{"formula": "AlB2-type TaB₂", "xc": "r2SCAN+D3", "speed of sound for longitudinal waves [km/s]": 7.01, "transverse speed of sound [km/s]": 4.15, "Debye temp. [K]": 655, "experiment": "Debye temperature 452 K (calorimetric, low temperature, acoustic modes only convention, low-temperature heat capacity)"}
{"formula": "hcp Y", "sg": "No. 194", "xc": "rev-vdW-DF2", "speed of sound for longitudinal waves [km/s]": 3.97, "transverse speed of sound [km/s]": 2.23, "Debye temp. [K]": 232, "experiment": "longitudinal speed of sound 4280 m/s (α), transverse speed of sound 2.38 km/s (293 K), Debye temperature 256 K (low temperature)"}
{"formula": "LaTe3", "sg": "Cmcm", "xc": "SCAN", "speed of sound for longitudinal waves [km/s]": 3.02, "transverse speed of sound [km/s]": 1.71, "Debye temp. [K]": 162, "experiment": "Debye temperature 180 K (from the low-temperature heat capacity, on a single crystal)"}
{"formula": "As1 In1", "xc": "vdW-DF3-opt2", "speed of sound for longitudinal waves [km/s]": 3.95, "transverse speed of sound [km/s]": 2.14, "Debye temp. [K]": 230, "experiment": "longitudinal speed of sound 4.28 km/s, transverse speed of sound 2.35 km/s, Debye temperature 248 K (cubic, 300 K)"}
{"formula": "α-Bi", "xc": "r2SCAN+D3", "speed of sound for longitudinal waves [km/s]": 2.40, "transverse speed of sound [km/s]": 1.31, "Debye temp. [K]": 126, "experiment": "longitudinal speed of sound 2200 m/s (polycrystal), transverse speed of sound 1.1 km/s (polycrystal, 293 K), Debye temperature 120 K (compiled low-temperature limit)"}
{"formula": "haydeeite (Cu₃Mg(OH)₆Cl₂)", "xc": "vdW-DF-cx", "speed of sound for longitudinal waves [km/s]": 5.00, "transverse speed of sound [km/s]": 2.84, "Debye temp. [K]": 423}
{"formula": "CdSiP2", "sg": "I-42d", "xc": "rev-vdW-DF2", "speed of sound for longitudinal waves [km/s]": 5.74, "transverse speed of sound [km/s]": 3.14, "Debye temp. [K]": 373, "experiment": "Debye temperature 282 K (chalcopyrite)"}
{"formula": "zincblende HgSe", "sg": "No. 216", "xc": "vdW-DF-cx", "speed of sound for longitudinal waves [km/s]": 2.87, "transverse speed of sound [km/s]": 1.23, "Debye temp. [K]": 132, "experiment": "Debye temperature 151 K (zincblende, from elastic constants, low-temperature limit)"}
{"formula": "rock-salt NaBr", "sg": "Fm-3m", "xc": "vdW-DF-cx", "speed of sound for longitudinal waves [km/s]": 3.42, "transverse speed of sound [km/s]": 1.99, "Debye temp. [K]": 217, "experiment": "longitudinal speed of sound 3.33 km/s (298 K), transverse speed of sound 1.89 km/s (at 298 K), Debye temperature 225 K (cubic, single crystal)"}
{"formula": "chalcopyrite CdSnAs₂", "xc": "MS2", "speed of sound for longitudinal waves [km/s]": 3.88, "transverse speed of sound [km/s]": 2.06, "Debye temp. [K]": 222, "experiment": "transverse speed of sound 2.06 km/s, Debye temperature 228 K (chalcopyrite, ceramic, calorimetric, heat capacity)"}
{"formula": "chalcopyrite CuFeS₂", "xc": "RPBE", "speed of sound for longitudinal waves [km/s]": 4.92, "transverse speed of sound [km/s]": 2.41, "Debye temp. [K]": 302, "experiment": "longitudinal speed of sound 4.72 km/s (tetragonal chalcopyrite, ceramic, 300 K, ultrasonic 5 MHz transducer), transverse speed of sound 2.536 km/s (tetragonal chalcopyrite, ceramic, 300 K, ultrasonic 5 MHz transducer), Debye temperature 294 K (chalcopyrite)"}
{"formula": "rocksalt YS", "xc": "rev-vdW-DF2", "speed of sound for longitudinal waves [km/s]": 5.78, "transverse speed of sound [km/s]": 3.08, "Debye temp. [K]": 346, "experiment": "longitudinal speed of sound 5.79 km/s (from the elastic constants, on a single crystal), transverse speed of sound 3.18 km/s (from the elastic constants, on a single crystal), Debye temperature 370 K (from elastic constants, calculated from measured sound velocities, sound velocity)"}
{"formula": "hexagonal B2 Nd3 Ni13", "sg": "No. 191", "xc": "revPBE+D3", "speed of sound for longitudinal waves [km/s]": 5.56, "transverse speed of sound [km/s]": 3.06, "Debye temp. [K]": 433, "experiment": "Debye temperature 285.9 K (calorimetric)"}
{"formula": "cubic B6 Y1", "sg": "No. 221", "xc": "rev-vdW-DF2", "speed of sound for longitudinal waves [km/s]": 8.58, "transverse speed of sound [km/s]": 4.55, "Debye temp. [K]": 635, "experiment": "Debye temperature 706 K (CaB6-type cubic, single crystal, calorimetric, low-temperature specific heat)"}
{"formula": "tetragonal Pb2 Pd1", "sg": "No. 140", "xc": "optB86b-vdW", "speed of sound for longitudinal waves [km/s]": 2.86, "transverse speed of sound [km/s]": 1.27, "Debye temp. [K]": 148, "experiment": "Debye temperature 152 K (calorimetric, low-temperature specific heat)"}
{"formula": "Ti2AlN", "sg": "P63/mmc", "xc": "optB88-vdW", "speed of sound for longitudinal waves [km/s]": 8.50, "transverse speed of sound [km/s]": 5.20, "Debye temp. [K]": 723, "experiment": "longitudinal speed of sound 8553 m/s (211 MAX phase), transverse speed of sound 5.1 km/s (polycrystal, ultrasonic pulse echo), Debye temperature 761 K (211 MAX phase, calorimetric)"}
{"formula": "Ga1 P1", "xc": "optB86b-vdW", "speed of sound for longitudinal waves [km/s]": 6.03, "transverse speed of sound [km/s]": 3.55, "Debye temp. [K]": 425, "experiment": "longitudinal speed of sound 6.32 km/s (298 K), transverse speed of sound 3.75 km/s, Debye temperature 450 K (zincblende, 0 K)"}
{"formula": "half-Heusler TiCoSb", "xc": "PBE", "speed of sound for longitudinal waves [km/s]": 5.72, "transverse speed of sound [km/s]": 3.20, "Debye temp. [K]": 411, "experiment": "longitudinal speed of sound 5.691 km/s (half-Heusler, ceramic), transverse speed of sound 3.23 km/s (half-Heusler, ceramic), Debye temperature 416 K (polycrystal, from elastic constants, from speeds of sound)"}
{"formula": "antifluorite Mg₂Pb", "xc": "PBEsol", "speed of sound for longitudinal waves [km/s]": 3.70, "transverse speed of sound [km/s]": 2.18, "Debye temp. [K]": 241, "experiment": "Debye temperature 244 K"}
{"formula": "fluorite-type CoSi2", "sg": "Fm-3m", "xc": "revTPSS", "speed of sound for longitudinal waves [km/s]": 7.62, "transverse speed of sound [km/s]": 3.73, "Debye temp. [K]": 536, "experiment": "Debye temperature 510 K"}
{"formula": "ZnWO4", "sg": "P2/c", "xc": "vdW-DF3-opt2", "speed of sound for longitudinal waves [km/s]": 5.35, "transverse speed of sound [km/s]": 2.62, "Debye temp. [K]": 390}
{"formula": "hexagonal ReB₂", "xc": "BEEF-vdW", "speed of sound for longitudinal waves [km/s]": 7.47, "transverse speed of sound [km/s]": 4.66, "Debye temp. [K]": 726, "experiment": "Debye temperature 731 K (hexagonal ReB2 type, 295 K, from elastic constants, resonant ultrasound spectroscopy)"}
{"formula": "Ti₂CS MAX phase", "xc": "LDA", "speed of sound for longitudinal waves [km/s]": 9.17, "transverse speed of sound [km/s]": 5.58, "Debye temp. [K]": 803, "experiment": "longitudinal speed of sound 8180 m/s (polycrystal), transverse speed of sound 5248 m/s, or 5.248 km/s (polycrystal), Debye temperature 611 K (211 MAX phase, calorimetric)"}
{"formula": "Y₃Ga₅O₁₂ garnet", "xc": "RPBE", "speed of sound for longitudinal waves [km/s]": 6.66, "transverse speed of sound [km/s]": 3.73, "Debye temp. [K]": 535, "experiment": "Debye temperature 584.5 K (garnet)"}
{"formula": "hexagonal close-packed Ti", "xc": "rev-vdW-DF2", "speed of sound for longitudinal waves [km/s]": 6.17, "transverse speed of sound [km/s]": 3.15, "Debye temp. [K]": 409, "experiment": "longitudinal speed of sound 6.07 km/s (polycrystal, 295 K), transverse speed of sound 3.2 km/s (293 K), Debye temperature 430 K (approximate value)"}
{"formula": "cubic Sr", "sg": "No. 225", "xc": "revTPSS", "speed of sound for longitudinal waves [km/s]": 2.71, "transverse speed of sound [km/s]": 1.54, "Debye temp. [K]": 128, "experiment": "longitudinal speed of sound 2780 m/s, or 2.78 km/s (293 K), transverse speed of sound 1520 m/s, Debye temperature 147 K (compiled low-temperature limit)"}
{"formula": "rock-salt EuTe", "sg": "Fm-3m", "xc": "optB88-vdW", "speed of sound for longitudinal waves [km/s]": 3.23, "transverse speed of sound [km/s]": 1.92, "Debye temp. [K]": 188, "experiment": "Debye temperature 189 K (NaCl type, from elastic constants)"}
{"formula": "orthorhombic Cr1 O3 Sm1", "sg": "No. 62", "xc": "vdW-DF-cx", "speed of sound for longitudinal waves [km/s]": 6.55, "transverse speed of sound [km/s]": 3.52, "Debye temp. [K]": 522}
{"formula": "Heusler Ni₂ZrSn", "xc": "RPBE", "speed of sound for longitudinal waves [km/s]": 4.82, "transverse speed of sound [km/s]": 2.28, "Debye temp. [K]": 298, "experiment": "Debye temperature 318 K (calorimetric, low-temperature specific heat)"}
{"formula": "γ-Si₃N₄", "sg": "No. 227", "xc": "PBE", "speed of sound for longitudinal waves [km/s]": 12.6, "transverse speed of sound [km/s]": 7.92, "Debye temp. [K]": 1262, "experiment": "longitudinal speed of sound 12.55 km/s (cubic spinel (gamma), ceramic, Brillouin scattering), transverse speed of sound 7.84 km/s (cubic spinel (gamma), ceramic, Brillouin scattering); Si3N4 (amorphous): Debye temperature 985 K"}
{"formula": "L10 FePt", "sg": "P4/mmm", "xc": "revPBE", "speed of sound for longitudinal waves [km/s]": 4.58, "transverse speed of sound [km/s]": 2.44, "Debye temp. [K]": 332, "experiment": "FePt (L1_0, P4/mmm): Debye temperature 340 K (correlated Debye model)"}
{"formula": "orthorhombic C1 Cs1 N1 S1", "sg": "No. 62", "xc": "vdW-DF2", "speed of sound for longitudinal waves [km/s]": 2.77, "transverse speed of sound [km/s]": 1.34, "Debye temp. [K]": 144, "experiment": "Debye temperature 132 K (from elastic constants, from room-temperature ultrasonic elastic constants)"}